Simulation summary

| compound | space group | system | expt. | theory | remark | mean atomic volume [Å^3/atom] |
|---|---|---|---|---|---|---|
| tetragonal O6PbSrTi2 | P4/mmm, no. 123 | at a pressure of 2 GPa | - | PET-OMat-S (machine-learned potential) | - | 12 |
| cubic AgSn | Pm-3m, no. 221 | - | - | r2SCAN meta-GGA | - | 22 |
| monoclinic Hf2TaTe6 | C2/m, no. 12 | - | - | rev-vdW-DF2 | - | 29 |
| hexagonal Al2Br3I3 | P-6, no. 174 | at a pressure of 3 GPa | - | SCAN+rVV10 | - | 32 |
| tetragonal Mo3Ta5 | P4/mmm, no. 123 | - | - | r2SCAN meta-GGA | - | 17 |
| orthorhombic Ga2O2Ti5Zr | Amm2, no. 38 | - | - | DFT (PBEsol) | - | 14 |
| orthorhombic MoTi2Zn2Zr | Cmmm, no. 65 | -1.5% uniaxial strain parallel to [001] | - | HSE12s | - | 17 |
| Li | I4/mmm | - | Li (Im-3m): volume = 21.63 Å³/atom (293 K, diffraction) | rev-vdW-DF2 | - | 20 |
| trigonal CdHg2SeTe2 | P3m1, no. 156 | - | - | DFT (PBEsol) | - | 33 |
| orthorhombic CrMn3Ni2 | Amm2, no. 38 | - | - | MEAM (force field) | - | 12 |
| cubic indium sesquitelluride (In2Te3) | F-43m, no. 216 | - | volume = 35.18 Å³/atom (diffraction) | rVV10 | - | 37 |
| tetragonal GaNiZr4 | P4/mcc, no. 124 | - | - | DFT (PBEsol) | - | 19 |
| rock-salt cadmium monoxide | - | - | volume = 12.95 Å³/atom (diffraction) | vdW-DF2 | - | 15 |
| β-molybdenum digermanide | - | ε_biax = -2.4% in the (100) plane | unstrained MoGe2 (Pnma): volume = 15.65 Å³/atom (diffraction) | r2SCAN meta-GGA | - | 15 |
| triclinic Al3AuO6 | P-1, no. 2 | at a pressure of 2 GPa | - | SevenNet-0+D3(BJ) (machine-learned potential) | - | 10 |
| VFeIr2 | Pmmm | - | - | TM | - | 13 |
| tetragonal MoTi4 | I4/m, no. 87 | +0.5% uniaxial strain parallel to [100] | - | EAM (force field) | - | 17 |
| cubic AuCaCuLa | F-43m, no. 216 | - | - | optB86b-vdW | - | 24 |
| HfZrV6Ge4 | Amm2 | +1.2% biaxial strain in the (001) plane | - | HSE06 hybrid DFT | - | 15 |
| tetragonal Fe2Ir5Ni2Si | P4/mmm, no. 123 | - | - | DFT (PBEsol) | - | 12 |
| Pt5Mn | P4/mmm | - | - | HSE06 hybrid DFT | not the ground state | 15 |
| hexagonal AlAuSc | P-62c, no. 190 | ε_biax = -1.6% in the (10-10) plane | - | r2SCAN meta-GGA | doubtful | 18 |
| monoclinic C2H8FN4O4P | Cc, no. 9 | -1.6% uniaxial strain parallel to [001] | unstrained C2H8FN4O4P (Cc): volume = 9.40 Å³/atom (120 K, diffraction) | PET-OMat-S+D3(BJ) (machine-learned potential) | - | 9 |
| orthorhombic FeNi14Pt | Amm2, no. 38 | - | - | EAM (force field) | - | 11 |
| Si5GeSn4 | R3m | - | - | DFT (PBEsol) | - | 26 |
| tetragonal Co4Ni4Pt | I4/mmm, no. 139 | +2.4% uniaxial strain parallel to [100] | - | DFT (PBEsol) | - | 11 |
| trigonal Ag5Pt2Rh | P3m1, no. 156 | - | - | r2SCAN meta-GGA | - | 16 |
| LiAg2TaSe4 | I-4 | -4.5% uniaxial strain along [100] | - | SG4 | - | 25 |
| ZrSiC2 | P3m1 | +2% biaxial strain in the (0001) plane | - | DFT (PBEsol) | - | 13 |
| hexagonal Ni7Pt | P-6m2, no. 187 | +1% uniaxial strain parallel to [11-20] | - | MEAM (force field) | - | 12 |
| YGaO3 | P4mm | - | - | HSE06+D3 | - | 12 |
| La2Ir3GaSi4 | P-4m2 | at 1.5 GPa | - | DFT (PBEsol) | - | 17 |